| Crystal | Space group | System | Functional | Remark | Result | experiment |
|---|---|---|---|---|---|---|
| LaAgSTe | P21/c | +1.6% biaxial strain in the (010) plane | LDA | - | strain energy per atom 4.095 meV per atom; average in-plane stress (tensile positive) 1.651 GPa | - |
| ordered Si0.5Ge0.5 | P63mc | constrained to the SiSn lattice | LDA | - | polycrystalline shear modulus in the Voigt-Reuss-Hill approximation 41.84 GPa; modulus of elasticity (Hill average) 77.62 GPa; single-crystal elastic constant C11 81.44 GPa; single-crystal elastic constant C12 -6.31 GPa; single-crystal elastic constant C13 -8.72 GPa; single-crystal elastic constant C33 88.05 GPa | - |
| BiTe | Fm-3m | - | GFN1-xTB (tight binding) | without LO-TO splitting | highest phonon wavenumber at q = 0 (without LO–TO splitting) 159 cm⁻¹ | BiTe (P-3m1): highest zone-centre phonon 128 cm⁻¹ (film, Raman at room temperature) |
| trigonal Te | P3121 | at 2 GPa | r2SCAN+rVV10+SOC | - | lowest ω_opt(Γ) (< 0 if imaginary) 87.64 cm⁻¹ | - |
| Ge3S2Se2Sn | - | 2D sheet | GGA-PBE | doubtful | IP 4.8 eV | - |
| Ge4Si7Sn3 | Cm | - | optB88-vdW | - | formation energy from the elements 0.1 eV/atom | - |
| Cd2CuO8Zn5 | P3m1 | - | GGA-PBEsol | - | net magnetic moment μ 0.0 Bohr magnetons per atom | - |
| AlGaO3 | R32 | - | LDA | - | lowest ω_opt(Γ) (< 0 if imaginary) 189.8 cm⁻¹ | - |
| Ag5Ni4Sn3 | P3m1 | P = 4.5 GPa | GGA-PBEsol | - | length of lattice vector a 4.382 Å; lattice constant c 10.90 Å; D_calc 10.36 g/cm3; nearest-neighbor distance averaged over all atoms 2.596 Å; shortest Ag–X distance (X in the first shell) 2.572 Å; distance from Ag to its farthest first-shell neighbor 3.416 Å | - |
| ordered CdSe0.5Te0.5 | R3m | under biaxial strain of -3.6% in the (0001) plane | SevenNet-0 (machine-learned potential) | - | cell volume per atom 32 A^3/atom | - |
| Co5Fe7Ni2 | P2/m | +1% strain applied along the [001] axis | EAM (force field) | - | strain energy per atom 0.262 meV per atom; uniaxial stress (+ tensile, − compressive) 0.738 GPa | - |
| MoNi | P-6m2 | - | GGA-PBEsol | - | lowest ω_opt(Γ) (< 0 if imaginary) 159.3 cm⁻¹ | - |
| Nb2O8TiW | Pm | - | GGA-PBE | - | D(E) averaged from about 0.4 eV below to about 0.4 eV above E_F 0.492 states/eV per atom | - |
| In2CO | P3m1 | - | GGA-PBE | - | cell volume per atom 17 A^3/atom | - |
| Zr7As4O8 | P-1 | - | GGA-PBEsol | - | cell volume per atom 16 A^3/atom | - |
| ordered AlP0.5As0.5 | R3m | - | SevenNet-l3i5 (machine-learned potential) | - | polycrystalline shear modulus in the Voigt-Reuss-Hill approximation 35.63 GPa; modulus of elasticity (Hill average) 92.69 GPa; single-crystal elastic constant C11 137.1 GPa; single-crystal elastic constant C12 56.75 GPa; single-crystal elastic constant C13 43.53 GPa; single-crystal elastic constant C33 136.1 GPa | - |
| AlCaF6Li | P312 | - | HSE06@PBE | - | calculated lowest direct bandgap 10.27 eV | AlCaF6Li (P-31c): optical gap 11.07 eV (VUV absorption edge at 112 nm) |
| CoCuNiRh | Pmm2 | Pmm2 ordering, 100% unlike pairs | AM05 | doubtful: it includes the strain energy of another functional's geometry | ΔE relative to the Pmm2 ordered structure (50% unlike pairs) -28.55 meV per atom | - |
| CrO3 | Ama2 | under biaxial strain of -1.2% in the (001) plane | r2SCAN+rVV10 | doubtful: the k-points may have missed a band edge, or a crossing of bands | electron effective mass m* 5.82 m₀ | - |
| BaHfS3 | P63/mmc | - | GGA-PBE | - | calculated lowest direct bandgap 0.195 eV | - |
| hexagonal close-packed Zr | - | - | GGA-PBEsol | - | cell volume per atom 22 A^3/atom | volume 23.28 Å³/atom (diffraction) |
| ordered Sn0.25Si0.75O2 | Cmmm | [010]–[001] shear strain: +3.38% | HSE06@PBE | - | calculated energy band gap 5.5 eV | - |
| ordered HgS0.5Se0.5 | R-3m | - | GGA-PBE | - | D(E) averaged from about 0.2 eV below to about 0.2 eV above E_F 0.475 states/eV per atom; Fermi-surface average of v_F 4.806 10⁵ m/s | - |
| ordered SnS1.25Se0.75 | R3m | under biaxial strain of -0.8% in the (0001) plane | LDA | doubtful: the gap is so narrow that the bands may be inverted | hole effective mass (harmonic mean over directions) 0.647 m₀ | - |
| AlAuCr4S8 | F-43m | in the ferromagnetic phase | GGA-PBE | - | cell volume per atom 18 A^3/atom | - |
| Hf2NbO8Zr | P-4m2 | under biaxial strain of +1.2% in the (001) plane | GGA-PBEsol | - | strain energy per atom 5.484 meV per atom; average in-plane stress (tensile positive) 7.039 GPa | - |
| CoIr | R-3m | under biaxial strain of -2.4% in the (11-20) plane | SevenNet-l3i5 (machine-learned potential) | - | strain energy per atom 26.58 meV per atom; average in-plane stress (tensile positive) -14.07 GPa | - |
| NiAgSi4 | P4/mmm | - | r²SCAN | doubtful: it includes the strain energy of another functional's geometry | formation energy from the elements 0.1 eV/atom | - |
| AlO6Sn2Ta | P4/mmm | - | MACE-MPA-0 (machine-learned potential) | without LO-TO splitting | highest phonon wavenumber at q = 0 (without LO–TO splitting) 648 cm⁻¹ | - |
| ordered Si0.5Ge2.5N4 | Pm | - | SevenNet-0 (machine-learned potential) | - | cell volume per atom 12 A^3/atom | - |
| O6PbSrTi2 | P4mm | - | GW (G0W0 from PBE) | - | calculated lowest direct bandgap 3.955 eV | - |
| Fe4PtNi3 | C2/m | - | GGA-PBE | - | formation energy from the elements -0.1 eV/atom | - |